compound  symmetry  theory  remark  result  experiment
ScCrB₂O₆  R3̄  HSE06  without scattering by spins  κL along a at room temperature (HSE06, BTE) 26.90 W m-1 K-1; BTE-calculated LTC along the b axis at room temperature using HSE06 26.90 W m-1 K-1; c-axis lattice thermal conductivity at room temperature from the Boltzmann transport equation with HSE06 21.23 W m-1 K-1; average lattice thermal conductivity without isotope scattering at room temperature from the Boltzmann transport equation using HSE06 25.27 W m-1 K-1; κL along the highest-κL direction (BTE, HSE06, 300 K) 26.90 W m-1 K-1  -
ordered Mg₀.₅Zn₀.₅S  I4̄2d  HSE06  -  κL along a at room temperature (HSE06, BTE) 14.30 W m-1 K-1; BTE-calculated LTC along the b axis at room temperature using HSE06 14.30 W m-1 K-1; c-axis lattice thermal conductivity at room temperature from the Boltzmann transport equation with HSE06 15.53 W m-1 K-1; Λ at κ_cum/κL = 0.5 (HSE06 phonon BTE, 300 K) 187.4 nm; average lattice thermal conductivity without isotope scattering at room temperature from the Boltzmann transport equation using HSE06 15.22 W m-1 K-1; four-phonon scattering fraction for heat-carrying phonons at room temperature (BTE, HSE06) 8.4 %  -
ordered Zr₀.₅Ti₀.₅O₂  P2₁2₁2  HSE06  -  κL along a at room temperature (HSE06, BTE) 3.78 W m-1 K-1; BTE-calculated LTC along the b axis at room temperature using HSE06 4.24 W m-1 K-1; c-axis lattice thermal conductivity at room temperature from the Boltzmann transport equation with HSE06 2.78 W m-1 K-1; Λ at κ_cum/κL = 0.5 (HSE06 phonon BTE, 300 K) 19.7 nm; average lattice thermal conductivity without isotope scattering at room temperature from the Boltzmann transport equation using HSE06 3.62 W m-1 K-1; four-phonon scattering fraction for heat-carrying phonons at room temperature (BTE, HSE06) 13.2 %  -
SnHfO₄  Pmn2₁  HSE06  -  κL along a at room temperature (HSE06, BTE) 34.01 W m-1 K-1; BTE-calculated LTC along the b axis at room temperature using HSE06 17.32 W m-1 K-1; c-axis lattice thermal conductivity at room temperature from the Boltzmann transport equation with HSE06 18.90 W m-1 K-1; Λ at κ_cum/κL = 0.5 (HSE06 phonon BTE, 300 K) 75.4 nm; average lattice thermal conductivity without isotope scattering at room temperature from the Boltzmann transport equation using HSE06 23.86 W m-1 K-1; four-phonon scattering fraction for heat-carrying phonons at room temperature (BTE, HSE06) 3.7 %  -
beta-Si₃N₄  P6₃/m  HSE06  -  κL along a at room temperature (HSE06, BTE) 137.84 W m-1 K-1; BTE-calculated LTC along the b axis at room temperature using HSE06 137.84 W m-1 K-1; c-axis lattice thermal conductivity at room temperature from the Boltzmann transport equation with HSE06 325.13 W m-1 K-1; Λ at κ_cum/κL = 0.5 (HSE06 phonon BTE, 300 K) 239.4 nm; average lattice thermal conductivity without isotope scattering at room temperature from the Boltzmann transport equation using HSE06 210.81 W m-1 K-1; four-phonon scattering fraction for heat-carrying phonons at room temperature (BTE, HSE06) 1.9 %  thermal conductivity 69 W/(m K) (in the basal plane, 300 K), thermal conductivity 180 W/(m K) (β, single crystal, along c, single grain within a sintered ceramic, thermoreflectance microscopy)
MgP₄  P2₁/c  HSE06  -  κL along a at room temperature (HSE06, BTE) 6.74 W m-1 K-1; BTE-calculated LTC along the b axis at room temperature using HSE06 7.89 W m-1 K-1; c-axis lattice thermal conductivity at room temperature from the Boltzmann transport equation with HSE06 9.03 W m-1 K-1; Λ at κ_cum/κL = 0.5 (HSE06 phonon BTE, 300 K) 48.9 nm; average lattice thermal conductivity without isotope scattering at room temperature from the Boltzmann transport equation using HSE06 7.85 W m-1 K-1; four-phonon scattering fraction for heat-carrying phonons at room temperature (BTE, HSE06) 10.0 %  -
Ti₂Sr₅N₆  C2/c  HSE06  -  κL along a at room temperature (HSE06, BTE) 1.95 W m-1 K-1; BTE-calculated LTC along the b axis at room temperature using HSE06 1.78 W m-1 K-1; c-axis lattice thermal conductivity at room temperature from the Boltzmann transport equation with HSE06 1.48 W m-1 K-1; Λ at κ_cum/κL = 0.5 (HSE06 phonon BTE, 300 K) 9.4 nm; average lattice thermal conductivity without isotope scattering at room temperature from the Boltzmann transport equation using HSE06 1.74 W m-1 K-1; four-phonon scattering fraction for heat-carrying phonons at room temperature (BTE, HSE06) 9.4 %  -
AlScTeO₆  P321  HSE06  -  κL along a at room temperature (HSE06, BTE) 10.07 W m-1 K-1; BTE-calculated LTC along the b axis at room temperature using HSE06 10.07 W m-1 K-1; c-axis lattice thermal conductivity at room temperature from the Boltzmann transport equation with HSE06 10.79 W m-1 K-1; Λ at κ_cum/κL = 0.5 (HSE06 phonon BTE, 300 K) 65.0 nm; average lattice thermal conductivity without isotope scattering at room temperature from the Boltzmann transport equation using HSE06 10.46 W m-1 K-1; four-phonon scattering fraction for heat-carrying phonons at room temperature (BTE, HSE06) 1.7 %  -
VO  Cmcm  HSE06  without scattering by spins  κL along a at room temperature (HSE06, BTE) 38.75 W m-1 K-1; BTE-calculated LTC along the b axis at room temperature using HSE06 31.50 W m-1 K-1; c-axis lattice thermal conductivity at room temperature from the Boltzmann transport equation with HSE06 30.57 W m-1 K-1; average lattice thermal conductivity without isotope scattering at room temperature from the Boltzmann transport equation using HSE06 33.63 W m-1 K-1; κL along the highest-κL direction (BTE, HSE06, 300 K) 38.75 W m-1 K-1  -
stannite HgCu₂GeS₄  I4̄2m  HSE06  -  κL along a at room temperature (HSE06, BTE) 2.37 W m-1 K-1; BTE-calculated LTC along the b axis at room temperature using HSE06 2.37 W m-1 K-1; c-axis lattice thermal conductivity at room temperature from the Boltzmann transport equation with HSE06 1.50 W m-1 K-1; Λ at κ_cum/κL = 0.5 (HSE06 phonon BTE, 300 K) 84.9 nm; average lattice thermal conductivity without isotope scattering at room temperature from the Boltzmann transport equation using HSE06 2.10 W m-1 K-1; four-phonon scattering fraction for heat-carrying phonons at room temperature (BTE, HSE06) 28.2 %  -
BeCd₃S₄  I4̄2m  HSE06  -  κL along a at room temperature (HSE06, BTE) 7.64 W m-1 K-1; BTE-calculated LTC along the b axis at room temperature using HSE06 7.64 W m-1 K-1; c-axis lattice thermal conductivity at room temperature from the Boltzmann transport equation with HSE06 7.02 W m-1 K-1; Λ at κ_cum/κL = 0.5 (HSE06 phonon BTE, 300 K) 170.6 nm; average lattice thermal conductivity without isotope scattering at room temperature from the Boltzmann transport equation using HSE06 7.66 W m-1 K-1; four-phonon scattering fraction for heat-carrying phonons at room temperature (BTE, HSE06) 12.3 %  -
CsCuPTe2Se  P21/c  HSE06  -  κL along a at room temperature (HSE06, BTE) 0.33 W m-1 K-1; BTE-calculated LTC along the b axis at room temperature using HSE06 0.13 W m-1 K-1; c-axis lattice thermal conductivity at room temperature from the Boltzmann transport equation with HSE06 0.12 W m-1 K-1; Λ at κ_cum/κL = 0.5 (HSE06 phonon BTE, 300 K) 2.3 nm; average lattice thermal conductivity without isotope scattering at room temperature from the Boltzmann transport equation using HSE06 0.19 W m-1 K-1; four-phonon scattering fraction for heat-carrying phonons at room temperature (BTE, HSE06) 26.0 %  -
scheelite VPrO₄  -  HSE06  -  κL along a at room temperature (HSE06, BTE) 6.23 W m-1 K-1; BTE-calculated LTC along the b axis at room temperature using HSE06 6.23 W m-1 K-1; c-axis lattice thermal conductivity at room temperature from the Boltzmann transport equation with HSE06 4.62 W m-1 K-1; Λ at κ_cum/κL = 0.5 (HSE06 phonon BTE, 300 K) 27.4 nm; average lattice thermal conductivity without isotope scattering at room temperature from the Boltzmann transport equation using HSE06 5.70 W m-1 K-1; four-phonon scattering fraction for heat-carrying phonons at room temperature (BTE, HSE06) 4.0 %  -
SrGeO3  Pm-3m  HSE06  -  κL along a at room temperature (HSE06, BTE) 8.69 W m-1 K-1; BTE-calculated LTC along the b axis at room temperature using HSE06 8.69 W m-1 K-1; c-axis lattice thermal conductivity at room temperature from the Boltzmann transport equation with HSE06 8.69 W m-1 K-1; Λ at κ_cum/κL = 0.5 (HSE06 phonon BTE, 300 K) 5.1 nm; average lattice thermal conductivity without isotope scattering at room temperature from the Boltzmann transport equation using HSE06 8.76 W m-1 K-1; four-phonon scattering fraction for heat-carrying phonons at room temperature (BTE, HSE06) 11.9 %  -
CaZr(AsO4)2  I-4m2  HSE06  -  κL along a at room temperature (HSE06, BTE) 7.29 W m-1 K-1; BTE-calculated LTC along the b axis at room temperature using HSE06 7.29 W m-1 K-1; c-axis lattice thermal conductivity at room temperature from the Boltzmann transport equation with HSE06 10.89 W m-1 K-1; Λ at κ_cum/κL = 0.5 (HSE06 phonon BTE, 300 K) 27.9 nm; average lattice thermal conductivity without isotope scattering at room temperature from the Boltzmann transport equation using HSE06 8.53 W m-1 K-1; four-phonon scattering fraction for heat-carrying phonons at room temperature (BTE, HSE06) 5.2 %  -
ZnCu₈Pb₃O₈  C2  HSE06  -  κL along a at room temperature (HSE06, BTE) 2.70 W m-1 K-1; BTE-calculated LTC along the b axis at room temperature using HSE06 2.26 W m-1 K-1; c-axis lattice thermal conductivity at room temperature from the Boltzmann transport equation with HSE06 2.95 W m-1 K-1; Λ at κ_cum/κL = 0.5 (HSE06 phonon BTE, 300 K) 59.5 nm; average lattice thermal conductivity without isotope scattering at room temperature from the Boltzmann transport equation using HSE06 2.65 W m-1 K-1; four-phonon scattering fraction for heat-carrying phonons at room temperature (BTE, HSE06) 9.8 %  -
Be₂PN₃  Cc  HSE06  -  κL along a at room temperature (HSE06, BTE) 146.19 W m-1 K-1; BTE-calculated LTC along the b axis at room temperature using HSE06 125.62 W m-1 K-1; c-axis lattice thermal conductivity at room temperature from the Boltzmann transport equation with HSE06 172.15 W m-1 K-1; Λ at κ_cum/κL = 0.5 (HSE06 phonon BTE, 300 K) 177.4 nm; average lattice thermal conductivity without isotope scattering at room temperature from the Boltzmann transport equation using HSE06 145.56 W m-1 K-1; four-phonon scattering fraction for heat-carrying phonons at room temperature (BTE, HSE06) 2.2 %  -
RuCaO₄  Pbcn  HSE06  without scattering by spins  κL along a at room temperature (HSE06, BTE) 2.63 W m-1 K-1; BTE-calculated LTC along the b axis at room temperature using HSE06 1.92 W m-1 K-1; c-axis lattice thermal conductivity at room temperature from the Boltzmann transport equation with HSE06 3.59 W m-1 K-1; average lattice thermal conductivity without isotope scattering at room temperature from the Boltzmann transport equation using HSE06 2.73 W m-1 K-1; κL along the highest-κL direction (BTE, HSE06, 300 K) 3.59 W m-1 K-1  -
KGa3Al2SnP6  P3m1  HSE06  -  κL along a at room temperature (HSE06, BTE) 17.89 W m-1 K-1; BTE-calculated LTC along the b axis at room temperature using HSE06 17.89 W m-1 K-1; c-axis lattice thermal conductivity at room temperature from the Boltzmann transport equation with HSE06 2.45 W m-1 K-1; Λ at κ_cum/κL = 0.5 (HSE06 phonon BTE, 300 K) 56.2 nm; average lattice thermal conductivity without isotope scattering at room temperature from the Boltzmann transport equation using HSE06 13.39 W m-1 K-1; four-phonon scattering fraction for heat-carrying phonons at room temperature (BTE, HSE06) 10.2 %  -
HfGeO₄  I4₁/a  HSE06  -  κL along a at room temperature (HSE06, BTE) 13.75 W m-1 K-1; BTE-calculated LTC along the b axis at room temperature using HSE06 13.75 W m-1 K-1; c-axis lattice thermal conductivity at room temperature from the Boltzmann transport equation with HSE06 9.59 W m-1 K-1; Λ at κ_cum/κL = 0.5 (HSE06 phonon BTE, 300 K) 55.3 nm; average lattice thermal conductivity without isotope scattering at room temperature from the Boltzmann transport equation using HSE06 12.48 W m-1 K-1; four-phonon scattering fraction for heat-carrying phonons at room temperature (BTE, HSE06) 2.1 %  -
V₆BiLuLa₄O₂₄  F222  HSE06  -  κL along a at room temperature (HSE06, BTE) 1.35 W m-1 K-1; BTE-calculated LTC along the b axis at room temperature using HSE06 1.34 W m-1 K-1; c-axis lattice thermal conductivity at room temperature from the Boltzmann transport equation with HSE06 2.01 W m-1 K-1; Λ at κ_cum/κL = 0.5 (HSE06 phonon BTE, 300 K) 3.7 nm; average lattice thermal conductivity without isotope scattering at room temperature from the Boltzmann transport equation using HSE06 1.57 W m-1 K-1; four-phonon scattering fraction for heat-carrying phonons at room temperature (BTE, HSE06) 16.0 %  -
ordered Sc₀.₅Al₀.₅N  Pmc2₁  HSE06  -  κL along a at room temperature (HSE06, BTE) 61.50 W m-1 K-1; BTE-calculated LTC along the b axis at room temperature using HSE06 40.25 W m-1 K-1; c-axis lattice thermal conductivity at room temperature from the Boltzmann transport equation with HSE06 58.61 W m-1 K-1; Λ at κ_cum/κL = 0.5 (HSE06 phonon BTE, 300 K) 79.5 nm; average lattice thermal conductivity without isotope scattering at room temperature from the Boltzmann transport equation using HSE06 53.51 W m-1 K-1; four-phonon scattering fraction for heat-carrying phonons at room temperature (BTE, HSE06) 3.0 %  -
Bi₃TeO₉B  P6₃  HSE06  -  κL along a at room temperature (HSE06, BTE) 1.93 W m-1 K-1; BTE-calculated LTC along the b axis at room temperature using HSE06 1.93 W m-1 K-1; c-axis lattice thermal conductivity at room temperature from the Boltzmann transport equation with HSE06 2.20 W m-1 K-1; Λ at κ_cum/κL = 0.5 (HSE06 phonon BTE, 300 K) 26.9 nm; average lattice thermal conductivity without isotope scattering at room temperature from the Boltzmann transport equation using HSE06 2.06 W m-1 K-1; four-phonon scattering fraction for heat-carrying phonons at room temperature (BTE, HSE06) 7.8 %  -
Ta₄CaO₁₁  P6₃22  HSE06  -  κL along a at room temperature (HSE06, BTE) 1.84 W m-1 K-1; BTE-calculated LTC along the b axis at room temperature using HSE06 1.84 W m-1 K-1; c-axis lattice thermal conductivity at room temperature from the Boltzmann transport equation with HSE06 3.20 W m-1 K-1; Λ at κ_cum/κL = 0.5 (HSE06 phonon BTE, 300 K) 22.4 nm; average lattice thermal conductivity without isotope scattering at room temperature from the Boltzmann transport equation using HSE06 2.33 W m-1 K-1; four-phonon scattering fraction for heat-carrying phonons at room temperature (BTE, HSE06) 16.4 %  -